Computed values

Task: estimate the HSE result for a 2D slab of ordered Hf0.75Zr0.25S2.
Answer: lattice constant a 7.278 Å and height between the outermost atoms 2.867 Å

Q: What does r²SCAN give for beryllium on the tin site (BeSn) in stannite Cu2ZnSnS4 (site fraction 1/4)?
A: The lattice constant a is 5.307 Å, the lattice constant c is 10.87 Å, the mean distance from the doped site to its 4 nearest neighbours is 2.146 Å and the change in volume per atom is -3.399 %.

Experiment gives Mg3Pd (P63cm) a = 7.987, c = 8.422 Å (293 K, diffraction).
Q: What does r²SCAN give for Mg3Pd (space group P63cm)?
A: The lattice constant a is 8.009 Å and the lattice constant c is 8.291 Å.

Task: estimate the HSE result for ZrP2O7 (space group Pnnm, No. 58).
Answer: lattice constant a 6.785 Å, lattice constant b 8.468 Å and lattice constant c 5.429 Å

Q: What does r²SCAN give for silicon on the nitrogen site (SiN) (next to 1 Mg and 3 Sc) in magnesium scandium tin nitride (MgSc6SnN8) (space group P-42m, No. 111) (site fraction 1/16)?
A: The lattice constant a is 4.968 Å, the lattice constant c is 9.699 Å, the mean distance from the doped site to its 4 nearest neighbours is 2.505 Å and the change in volume per atom is 3.870 %.

Task: estimate the r²SCAN result for sulfur on the tellurium site (STe) in ordered ScTe0.5Se0.5 (space group R3m, No. 160) (site fraction 1/7).
Answer: lattice constant a 3.876 Å, lattice constant c 20.51 Å, mean distance from the doped site to its 6 nearest neighbours 2.793 Å and change in volume per atom -1.950 %

Q: What does GGA-PBEsol give for a (010) thin film of V-Mo compound VMo2 (thickness ≈ 11 Å, indexed as {110} in the underlying cubic cell)?
A: The lattice constant a is 2.686 Å, the lattice constant b is 7.465 Å, the mean distance to the nearest neighbour is 2.581 Å and the height between the outermost atoms is 8.619 Å.

Q: What does r²SCAN give for SrLaTeSe (space group R3m)?
A: The lattice constant a is 4.471 Å and the lattice constant c is 22.46 Å.

Q: What does r²SCAN give for hafnium on the scandium site (HfSc) in B1 ScS (site fraction 1/16)?
A: The lattice constant a is 5.205 Å, the mean distance from the doped site to its 6 nearest neighbours is 2.603 Å and the change in volume per atom is -0.287 %.

Task: estimate the GGA-PBEsol result for the Re-Au-Ga compound ReAuGa2 (space group Pmma, No. 51).
Answer: lattice constant a 6.751 Å, lattice constant b 2.766 Å, lattice constant c 6.774 Å, density 13.72 g/cm³, mean distance to the nearest neighbour 2.586 Å and mean distance from Re to its 12 nearest neighbours 2.733 Å

Task: estimate the r²SCAN result for Al substituting for Si (site 1 of 2) in SiS2 (space group C2) (1 in 16).
Answer: lattice constant a 18.81 Å, lattice constant b 5.179 Å, lattice constant c 5.587 Å, mean distance from the doped site to its 4 nearest neighbours 2.266 Å and change in volume per atom 0.381 %

Q: What does r²SCAN give for tungsten vanadium iridium oxide (WV2IrO8) (space group Imm2, No. 44)?
A: The lattice constant a is 6.527 Å, the lattice constant b is 6.607 Å and the lattice constant c is 5.865 Å.

Task: estimate the GGA-PBEsol result for a (110) thin film of barium palladium germanide (Ba3Pd2Ge4) (roughly 8 angstroms thick, using the ordered phase's crystallographic axes).
Answer: lattice constant a 6.592 Å, lattice constant b 9.034 Å, mean distance to the nearest neighbour 2.683 Å and height between the outermost atoms 6.624 Å

Q: What does r²SCAN give for the Hf-Pd compound Hf2Pd (space group Fd-3m, No. 227)?
A: The lattice constant a is 12.41 Å.

Q: What does GGA-PBEsol give for gallium on the nickel site (GaNi) (next to 6 Cu and 6 Ni) in Co-Ni-Cu compound Co2NiCu3 (space group P3m1, No. 156) (x_Ga = 25%)?
A: The lattice constant a is 2.487 Å, the lattice constant c is 24.73 Å, the mean distance from the doped site to its 12 nearest neighbours is 2.557 Å and the change in volume per atom is 1.808 %.

Task: estimate the r²SCAN result for HgCd4STe4 (space group I-4, No. 82).
Answer: lattice constant a 10.15 Å, lattice constant c 6.424 Å, density 5.987 g/cm³, mean distance to the nearest neighbour 2.703 Å and mean distance from Cd to its 4 nearest neighbours 2.772 Å

Task: estimate the r²SCAN result for La2AsBi (space group R-3m, No. 166).
Answer: lattice constant a 4.529 Å, lattice constant c 22.41 Å, density 7.029 g/cm³, mean distance to the nearest neighbour 3.175 Å and shortest distance between two atoms 3.134 Å

Q: What does HSE give for Cu substituting for Al (6-fold site) in sillimanite (Al2SiO5) (space group Pnma) (1 in 8)?
A: The lattice constant a is 7.691 Å, the lattice constant b is 5.796 Å, the lattice constant c is 7.511 Å, the mean distance from the doped site to its 6 nearest neighbours is 1.969 Å and the change in volume per atom is 0.743 %.

Q: What does r²SCAN give for Ta2CN (space group Cmc2_1, No. 36)?
A: The lattice constant a is 5.735 Å, the lattice constant b is 5.976 Å, the lattice constant c is 5.181 Å, the density is 14.51 g/cm³, the mean distance to the nearest neighbour is 2.233 Å and the shortest distance between two atoms is 2.232 Å.

Q: What does r²SCAN give for Ti2Pd3 (space group C2/m)?
A: The lattice constant a is 4.689 Å, the lattice constant b is 14.29 Å and the lattice constant c is 4.600 Å.

Q: What does r²SCAN give for oxygen on the fluorine site (OF) in rubidium lead zinc fluoride (Rb2PbZnF6) (space group Fm-3m, No. 225) (site fraction 1/24)?
A: The lattice constant a is 8.825 Å, the mean distance from the doped site to its nearest neighbour is 2.006 Å and the change in volume per atom is -1.394 %.

Task: estimate the HSE result for germanium on the tin site (GeSn) in lithium tin bromide (LiSnBr3) (space group R3c, No. 161) (site fraction 1/8).
Answer: lattice constant a 7.360 Å, lattice constant c 19.74 Å, mean distance from the doped site to its 6 nearest neighbours 3.015 Å and change in volume per atom -0.087 %

Q: What does r²SCAN give for cadmium on the indium site (CdIn) (site 2 of 2) in In3Al3B2N8 (space group Cmm2, No. 35) (site fraction 1/6)?
A: The lattice constant a is 6.262 Å, the lattice constant b is 6.305 Å, the lattice constant c is 8.732 Å, the mean distance from the doped site to its 4 nearest neighbours is 2.146 Å and the change in volume per atom is -0.006 %.

Q: What does GGA-PBEsol give for Ni substituting for Fe in UFe2B6 (space group Immm) (25% Ni)?
A: The lattice constant a is 3.088 Å, the lattice constant b is 6.053 Å, the lattice constant c is 8.184 Å, the mean distance from the doped site to its 10 nearest neighbours is 2.150 Å and the change in volume per atom is 0.527 %.

Q: What does r²SCAN give for potassium iron aluminum hydride (KFeAlH6) (space group C2, No. 5)?
A: The lattice constant a is 4.294 Å, the lattice constant b is 7.436 Å, the lattice constant c is 5.834 Å, the density is 2.281 g/cm³, the mean distance to the nearest neighbour is 1.706 Å and the mean distance from Al to its 6 nearest neighbours is 1.792 Å.

Q: What does r²SCAN give for rhodium on the beryllium site (RhBe) in zincblende BeS (site fraction 1/27)?
A: The lattice constant a is 4.894 Å, the mean distance from the doped site to its 4 nearest neighbours is 2.311 Å and the change in volume per atom is 1.580 %.

Task: estimate the r²SCAN result for Sn5Ge3Si4 (space group Pm).
Answer: lattice constant a 7.344 Å, lattice constant b 4.195 Å and lattice constant c 10.31 Å

Task: estimate the r²SCAN result for Ca2Au4AgAl3 (space group P-4m2).
Answer: lattice constant a 4.355 Å and lattice constant c 10.87 Å

Task: estimate the HSE result for rhodium on the phosphorus site (RhP) in CuPN2 (space group I-42d, No. 122) (x_Rh = 6.25%).
Answer: lattice constant a 4.493 Å, lattice constant c 7.723 Å, mean distance from the doped site to its 4 nearest neighbours 1.904 Å and change in volume per atom 1.446 %

Task: estimate the GGA-PBEsol result for titanium on the hafnium site (TiHf) (site 2 of 3) in hafnium carbide (Hf6C5) (space group R-3m, No. 166) (site fraction 1/18).
Answer: lattice constant a 3.596 Å, lattice constant c 41.27 Å, mean distance from the doped site to its 4 nearest neighbours 2.124 Å and change in volume per atom -1.110 %

Task: estimate the r²SCAN result for tungsten on the indium site (WIn) in B1 InP (x_W = 12.5%).
Answer: lattice constant a 5.480 Å, mean distance from the doped site to its 6 nearest neighbours 2.527 Å and change in volume per atom -0.721 %

Task: estimate the r²SCAN result for the Ta-Ir-Al compound TaIr3Al2 (space group P4/mmm, No. 123).
Answer: lattice constant a 2.914 Å and lattice constant c 10.03 Å